compound & space group & case & functional & remark & result & measured \\
\hline
Pb2Ag2SeTeF2 & P4mm, No. 99 & - & hybrid DFT (HSE06) & - & density 8.396 g/cm³; mean distance to the nearest neighbour 2.687 Å; lattice constant a 4.218 Å; lattice constant c 9.724 Å; mean distance from the Pb site to its 4 nearest neighbours 2.571 Å & - \\
Hg3Zn2S4Te & R3m, No. 160 & - & HISS & - & calculated smallest direct gap 0.851 eV; hole mass (harmonic mean over directions) 0.291 m_e & - \\
Ru3PtNi2 & P3m1, No. 156 & - & DFT (r2SCAN) & - & formation energy 0.07 eV per atom & - \\
wurtzite AlP & P63mc, No. 186 & pressure: 2 GPa & DD-RSH-CAM & - & calculated smallest direct gap 3.329 eV & AlP (zincblende, F-43m) at ambient pressure: smallest direct gap = 3.63 eV (at zone centre, extrapolated to 0 K) \\
LaZrCo2Ga2 & P-3m1, No. 164 & - & DFT (r2SCAN) & - & formation energy -0.44 eV per atom & - \\
Sc2SiS & R-3m, No. 166 & - & DFT-PBEsol & - & formation energy -1.35 eV per atom & - \\
InBAl3N5 & R3m & - & DFT (r2SCAN) & - & density 4.374 g/cm³; mean distance to the nearest neighbour 1.804 Å; lattice constant a 3.083 Å; lattice constant c 38.27 Å; mean distance from the B site to its 4 nearest neighbours 1.767 Å & - \\
LaY4Au & P4/mmm, No. 123 & - & hybrid DFT (HSE06) & doubtful: it relaxed to a cell whose proportions differ from the given one's by over 8% & elastic constant C33 60.29 GPa; elastic constant C44 29.29 GPa; Poisson's ratio (Hill average) 0.280; longitudinal speed of sound in a polycrystal 3.451 km/s; transverse speed of sound in a polycrystal 1.909 km/s; elastic Debye temperature 200.6 K & - \\
Ba2SbH & P4/nmm & - & hybrid DFT (HSE06) & doubtful: it includes the strain energy of another functional's geometry & formation energy -1.03 eV per atom & - \\
FeRu3 & C2/m, No. 12 & - & DFT-PBEsol & not the ground state & bulk modulus 257 GPa & - \\
Sc2Se2Te & Immm, No. 71 & - & GAM & - & hole mass (harmonic mean over directions) 0.263 m_e; shear modulus (Hill average) 23.53 GPa; Young's modulus (Hill average) 58.55 GPa; Poisson's ratio (Hill average) 0.244; longitudinal speed of sound in a polycrystal 3.995 km/s & - \\
BaMg2Zn2 & I4/mmm & - & WC & - & density of states within about 0.2 eV of the Fermi level 0.777 states/eV per atom & - \\
RuPtAl2 & Pmmm, No. 47 & - & PBEsol+DMFT & - & largest lasting moment of a d shell in the paramagnet 0.024 μB; largest instantaneous moment of a d shell 1.345 μB; mass enhancement of the quasiparticles 1.033 & - \\
Be2SnSiP4 & I-4 & +3% biaxial strain in the (001) plane & MACE-MPA-0 (machine-learned potential) & - & volume 18.9 Å³ per atom & - \\
Ga4AlN2As3 & R3m, No. 160 & +1% (0001) biaxial strain, out-of-plane dimension fixed & PET-OMat-S (machine-learned potential) & - & lowest optical phonon at the zone centre (negative if imaginary) 44.66 cm⁻¹ & - \\
Li2PbSe3 & Imm2, No. 44 & - & DFT (r2SCAN) & without LO-TO splitting & highest zone-center phonon 356 cm⁻¹ & - \\
Cd2Rh2Ge & C2/m, No. 12 & - & PET-OMat-S (machine-learned potential) & - & highest zone-centre vibration of the computed cell 310.3 cm⁻¹ & - \\
MgMoCl6 & R-3, No. 148 & - & hybrid DFT (HSE06) & - & elastic constant C44 23.18 GPa; largest spin moment on one atom 1.527 μB; Poisson's ratio (Hill average) 0.201; longitudinal speed of sound in a polycrystal 4.126 km/s; transverse speed of sound in a polycrystal 2.523 km/s; elastic Debye temperature 289.9 K & - \\
AlB2N3 & P63mc & -1.5% biaxial strain in the (0001) plane, other dimensions held & HSE06+BSE & - & binding energy of the lowest direct exciton 0.404 eV; energy of the lowest bright exciton 5.998 eV; refractive index at 589 nm with excitons 2.186 & - \\
Li3TaTe4 & P-43m, No. 215 & - & DFT-PBEsol & - & volume 34.5 Å³ per atom & - \\
Ca2ZnO2Br2 & C2/m & - & MACE-MPA-0 (machine-learned potential) & - & lowest optical phonon at the zone centre (negative if imaginary) 53.91 cm⁻¹ & - \\
Ba2AgAuAs2 & P-6m2, No. 187 & - & OFR2 & - & volume 26.7 Å³ per atom & - \\
NbRu3 & Pmm2, No. 25 & - & DFT-PBEsol & - & volume 14.3 Å³ per atom & - \\
MnCo2Sn & Fm-3m, No. 225 & -1.5% strain applied along the [110] axis & hybrid DFT (HSE06) & doubtful & volume 14.8 Å³ per atom & unstrained MnCo2Sn (Fm-3m): volume = 13.57 Å³/atom (diffraction) \\
Cd2SrWO6 & C2/m, No. 12 & - & hybrid DFT (HSE06) & - & calculated band gap 3.42 eV & - \\
CdRuPdIn & F-43m, No. 216 & - & HISS+SOC & without LO-TO splitting & highest zone-center phonon 189 cm⁻¹ & - \\
CdAgCu & I4mm, No. 107 & - & DFT-PBEsol & - & phonon-limited resistivity at 300 K 4.6 μΩ cm & - \\
MgZn5S2Se4 & Cm, No. 8 & -1.5% strain applied along the [001] axis & DFT (r2SCAN) & - & volume 22.1 Å³ per atom & - \\
MgPb3SnS5 & R3m & -3.6% uniaxial strain along [0001] & DFT (r2SCAN) & - & mean transverse strain 1.270 % & - \\
Cr3Si-type V3Pt & - & +1.6% (001) biaxial strain & CHGNet 0.3.0 (machine-learned potential) & - & energy relative to the unstrained cell 4.857 meV/atom; mean in-plane stress, positive in tension 3.027 GPa & - \\
Ag2SiS3 & P21/c, No. 14 & - & hybrid DFT (HSE06) & - & calculated smallest direct gap 2.792 eV & - \\
B3N2P & C222, No. 21 & - & GW (G0W0@r2SCAN) & - & calculated band gap 2.56 eV & - \\